## CdI2-type germanium diiodide (space group P-3m1, no. 164)
vdW-DF-cx results
cell volume per atom: 34.8 Å³/atom
experiment: GeI2 (P-6m2): volume 32.94 Å³/atom (diffraction)

## Hg2 K1 Sr1 (space group P4/mmm, no. 123)
linear response in PBEsol results
electron-phonon coupling constant: 0.81